1. Pb2CGe (space group R3m), (11-20) surface, film 4.9 angstroms in thickness: r2SCAN+SOC calculated band gap 0.00 eV
2. half-Heusler ScPdSb, (110) surface, film 11.1 angstroms in thickness: DFT (PBEsol) calculated band gap 0.00 eV; vs experiment: bulk ScPdSb (F-43m): band gap = 0.23 eV